[r2SCAN meta-GGA] AlInGa2N2As2 [Pm], +3% (001) biaxial strain: lattice constant a = 6.090 Å, lattice constant b = 3.776 Å, lattice constant c = 6.250 Å, density = 5.306 g/cm³, mean distance to the nearest neighbour = 2.140 Å, shortest distance from Ga to its first shell of neighbours = 1.970 Å
[r2SCAN meta-GGA] MgH4O2Cl2 [C2/m] (remark: doubtful: two programs disagree under PBEsol): lattice constant a = 7.376 Å; vs experiment: a = 7.389, b = 8.55, c = 3.649 Å (powder, on the paper's own axes)